{"formula": "Cu3YP", "sg": "I4mm", "xc": "HSEsol+SOC", "density of states within about 0.2 eV of the Fermi level [states/eV per atom]": 0.288}
{"formula": "CuSrSi", "sg": "P63/mmc", "xc": "r2SCAN", "resistivity from phonons at 300 K (in the basal plane) [μΩ cm]": 14.71, "resistivity from phonons at 300 K (along c) [μΩ cm]": 454.8, "electron-phonon coupling constant λ": 0.371, "electrons' mean free path at 300 K [nm]": 7.452}
{"formula": "Ga3IrCe", "sg": "Fmm2", "xc": "LAK", "density of states within about 0.4 eV of the Fermi level [states/eV per atom]": 1.210}
{"formula": "CsFr2H3", "sg": "I4/mmm", "xc": "PET-MAD-S 1.6 (machine-learned potential)", "elastic constant C44 [GPa]": 6.74, "Poisson's ratio (Hill average)": 0.254, "longitudinal speed of sound in a polycrystal [km/s]": 2.117, "transverse speed of sound in a polycrystal [km/s]": 1.216, "elastic Debye temperature [K]": 125.7}
{"formula": "GaIr3V2", "sg": "P4/mmm", "xc": "r2SCAN", "lowest optical phonon at the zone centre (negative if imaginary) [cm⁻¹]": 68.51}
{"formula": "zinc aluminum selenide", "sg": "P-42m", "xc": "HISS", "computed band gap [eV]": 3.60, "experiment": "ZnAl2Se4 (I-4): band gap = 3.52 eV (13 K, optical energy gap)"}
{"formula": "GaRbH4", "sg": "F-43m", "xc": "r2SCAN+D3(BJ)-ATM", "static permittivity": 5.1}
{"formula": "W5AlTa4", "sg": "P4/mmm", "case": "(001) biaxial strain, ε = +1%", "xc": "r2SCAN", "lattice constant a [Å]": 3.310, "lattice constant c [Å]": 15.26, "density [g/cm³]": 16.59, "mean distance to the nearest neighbour [Å]": 2.780, "shortest distance from W to its first shell of neighbours [Å]": 2.693, "longest distance from W to its first shell of neighbours [Å]": 3.310}
{"formula": "CdHg3O4", "sg": "Pm", "case": "-1% biaxial strain in the (010) plane", "xc": "LDA", "volume [Å³ per atom]": 14.7}
{"formula": "CrIr3", "sg": "Pm-3m", "xc": "HSEsol", "density of states within about 0.2 eV of the Fermi level [states/eV per atom]": 0.513, "spin polarisation near the Fermi level [%]": 41.66, "largest spin moment on one atom [μB]": 2.866}
{"formula": "In2BiSbTe6", "sg": "Pm", "case": "(001) biaxial strain, ε = +1.5%", "xc": "TM", "computed smallest direct gap [eV]": 0.398}
{"formula": "RuV2Ti", "sg": "Immm", "xc": "SOGGA", "energy of formation [eV per atom]": -0.36}
{"formula": "cadmium selenide", "sg": "P42/mnm", "case": "keeping the CdS lattice", "xc": "PBEsol+D3", "computed band gap [eV]": 0.84, "experiment": "unstrained CdSe (P63mc): band gap = 1.7 eV (300 K)"}
{"formula": "Sn3MgSe4", "sg": "Cmmm", "xc": "r2SCAN", "remark": "without LO-TO splitting", "top optical phonon [cm⁻¹]": 192}
{"formula": "ZrPdGeSi", "sg": "Pmn21", "xc": "PET-OMat-S (machine-learned potential)", "energy of formation [eV per atom]": -0.56}
{"formula": "MoTaCN", "sg": "Pmm2", "xc": "r2SCAN", "remark": "doubtful", "resistivity at 300 K [μΩ cm]": 17.3}
{"formula": "Pb3ZnS2Te2", "sg": "R3m", "xc": "PBEsol", "computed smallest direct gap [eV]": 1.001}
{"formula": "ScB3N4", "sg": "Pm", "xc": "r2SCAN", "lowest optical phonon at the zone centre (negative if imaginary) [cm⁻¹]": -115.4}
{"formula": "ordered In0.5Al0.5BN2", "sg": "Pmm2", "xc": "PBEsol", "bulk modulus [GPa]": 240}
{"formula": "Ba3O2S", "sg": "P-3m1", "xc": "MACE-MPA-0 (machine-learned potential)", "remark": "without LO-TO splitting", "top optical phonon [cm⁻¹]": 342}
{"formula": "strontium stannate", "sg": "Cmcm", "xc": "PET-OMAD-S (machine-learned potential)", "volume [Å³ per atom]": 13.2, "experiment": "SrSnO3 (Pnma): volume = 13.07 Å³/atom (diffraction)"}
{"formula": "CuMgKS2", "sg": "P2/c", "case": "applied [001]–[010] shear of +4.5%", "xc": "DD-RSH-CAM", "computed band gap [eV]": 4.87}
{"formula": "Co2AsPO8", "sg": "P-1", "xc": "rVV10", "energy of formation [eV per atom]": -1.35}
{"formula": "BaAuInGa2", "sg": "Imm2", "case": "on the lattice of BaZnInGa2", "xc": "PBEsol", "density of states within about 0.2 eV of the Fermi level [states/eV per atom]": 0.392, "Drude plasma energy (mean over directions) [eV]": 5.233, "resistivity times mean free path, ρλ (mean over directions) [10⁻¹⁶ Ω m²]": 14.23}